GGA-PBEsol predicts that PbSnSSe (space group R3m) has a ρ_calc of 6.985 g/cm³, a mean distance to the closest neighbouring atom of 2.925 Å, a cell parameter a of 4.188 Å, a unit-cell parameter c of 20.52 Å and a Se–neighbour distance averaged over the 6 closest atoms of 3.003 Å. MACE-MPA-0 (machine-learned potential) gives HfTiPdZn (space group P4/mmm) (2 + 2 superlattice) a ΔHf of -0.36 eV per atom. PBE+D3(BJ) predicts that S2 Se1 Sn2 Te1 (space group P3m1, trigonal) has a cell parameter a of 3.794 Å, a unit-cell parameter c of 12.14 Å, a ρ_calc of 5.574 g/cm³, a mean distance to the closest neighbouring atom of 2.690 Å and a Sn–neighbour distance averaged over the 6 closest atoms of 2.724 Å. GGA-PBEsol predicts that FeCoPdNi (space group Pmmm) has an average volume per atom of 11.8 Å^3/atom. PBE+D3(BJ) predicts that Al3PSb2 (space group Imm2) (remark: doubtful: it includes the strain energy of another functional's geometry) has a ΔHf of -0.21 eV per atom. LDA predicts that B3 Fe2 Ni1 (space group Cmcm, orthorhombic) has a net magnetic moment μ of 0.17 μB per atom. GGA-PBE gives Al1 Ga1 In1 N3 (space group Pmm2, orthorhombic) (superlattice, 1/1 stacking) (remark: doubtful) a mean electronic dielectric constant ε∞ of 6.447. HSE06@PBE gives Hf1 S1 Se1 (space group P3̄m1, trigonal) (superlattice, 4/4 stacking) a calculated bandgap energy of 0.91 eV. GGA-PBE gives Cd2Pb2SSeTe2 (space group Pm) (1 + 1 superlattice) a hole conductivity effective mass (directional harmonic mean) of 0.178 m0. GGA-PBEsol predicts that CoNiSi2Ge2 (space group P4mm) (1 + 1 superlattice) has a near-Fermi-level density of states (DOS, window half-width ≈ 0.4 eV) of 0.233 states/eV per atom. GGA-PBE predicts that Ag1 Cd1 (space group P6̄m2, hexagonal) (superlattice, 1/1 stacking) has a near-Fermi-level density of states (DOS, window half-width ≈ 0.4 eV) of 0.325 states/eV per atom, an intraband plasma frequency ωp (isotropic average) of 8.730 eV, a free-carrier plasma energy in the ab plane of 8.787 eV, a Drude plasma energy ħω_p along the c axis of 8.614 eV and a ρλ figure of merit for c-axis transport of 9.761 10⁻¹⁶ Ω m². HSE06 gives a two-dimensional (2D) nanosheet of Se1 Te1 W1 (double layer, interlayer rotation 180°, Te at the W top site) a calculated Eg (direct) of 1.379 eV. PET-OMat-S (machine-learned potential) gives C6 Ge1 Hf1 Si4 (space group P3m1, trigonal) (superlattice, 2/2 stacking) a ΔHf of -0.05 eV per atom. r2SCAN+D4 gives a sheet of GaSe a calculated Eg (direct) of 2.603 eV. GGA-PBEsol gives NaAuO (space group Cmme) a K0 of 48 GPa. PBEsol+D3(BJ) gives a two-dimensional (2D) nanosheet of Ge1 I2 La1 Lu1 (bilayer, 0° twist, I atop I) (remark: doubtful) a conduction band minimum below the vacuum level of 4.37 eV. PBE+D3(BJ) predicts that a two-dimensional (2D) nanosheet of Sb2 Se1 Te2 (2L, parallel, top-layer Se over bottom-layer Sb) (remark: doubtful) has a conduction band minimum below the vacuum level of 4.02 eV. GW (G0W0@PBE) gives Al1 Ga1 N4 Sc2 (space group P3m1, trigonal) (superlattice, 1/1 stacking) a calculated bandgap energy of 3.57 eV. SevenNet-0 (machine-learned potential) gives diamond-cubic Ge (space group Fd-3m) an average volume per atom of 23.8 Å^3/atom. Experiment gives it a volume of 22.64 Å³/atom (298 K, diffraction). GFN1-xTB (tight binding) gives Al1 Ga1 In2 P4 (space group Pc, monoclinic) (superlattice, 2/2 stacking) an average volume per atom of 23.9 Å^3/atom. GGA-PBE gives Ag1 Cl2 Na1 (space group P4/nmm, tetragonal) (superlattice, 4/4 stacking) a hole conductivity effective mass (directional harmonic mean) of 0.801 m0. HSE06 predicts that a two-dimensional (2D) nanosheet of S2 Sn1 (double layer, interlayer rotation 180°, S at the Sn top site) has a calculated bandgap energy of 2.28 eV. GGA-PBE predicts that HfTiCN (space group C2/m) (1 + 1 superlattice) has a near-Fermi-level density of states (DOS, window half-width ≈ 0.4 eV) of 0.304 states/eV per atom. GGA-PBEsol gives Ag2 Au1 Cu4 Sn1 (space group P3m1, trigonal) (superlattice, 2/2 stacking) a ρ_calc of 10.58 g/cm³, a mean distance to the closest neighbouring atom of 2.592 Å, a cell parameter a of 2.875 Å, a unit-cell parameter c of 34.45 Å, an Au–neighbour distance averaged over the 12 closest atoms of 2.833 Å and a Sn–neighbour distance averaged over the 12 closest atoms of 2.913 Å. revPBE+D3(BJ) gives Cd4 S3 Se3 Zn2 (space group Pm, monoclinic) (superlattice, 1/1 stacking) a calculated bandgap energy of 1.02 eV. GGA-PBE predicts that Bi2 O2 Te1 (space group I4/mmm, tetragonal) has a near-Fermi-level density of states (DOS, window half-width ≈ 0.4 eV) of 0.063 states/eV per atom. GGA-PBEsol gives Cd2 Hf1 Pd2 Ti1 Zn2 (space group Pmm2, orthorhombic) (superlattice, 1/1 stacking) an average volume per atom of 16.6 Å^3/atom. PET-OMat-S (machine-learned potential) gives Cd2 Mg1 Se1 Te3 Zn1 (space group Pmm2, orthorhombic) (superlattice, 2/2 stacking) an average volume per atom of 32.3 Å^3/atom. GGA-PBE predicts that Bi1 Sb1 (space group P2/m, monoclinic) (superlattice, 3/3 stacking) (remark: doubtful: differences from other cells or methods may come from unequal k-meshes, smearings or other settings) has a near-Fermi-level density of states (DOS, window half-width ≈ 0.4 eV) of 0.208 states/eV per atom. r²SCAN predicts that C1 N1 Ta1 W1 (space group Pmm2, orthorhombic) has a ΔHf of -0.76 eV per atom. GGA-PBEsol gives Hg1 S4 Si1 Zn1 (space group I4̄, tetragonal) a ρ_calc of 4.721 g/cm³, a mean distance to the closest neighbouring atom of 2.234 Å, a cell parameter a of 5.155 Å, a unit-cell parameter c of 11.18 Å and a S–neighbour distance averaged over the 3 closest atoms of 2.346 Å. rev-vdW-DF2 predicts that a two-dimensional (2D) nanosheet of Mo1 Te2 (bilayer, 0° twist, Te at the hollow site) (remark: doubtful) has a conduction band minimum below the vacuum level of 4.02 eV.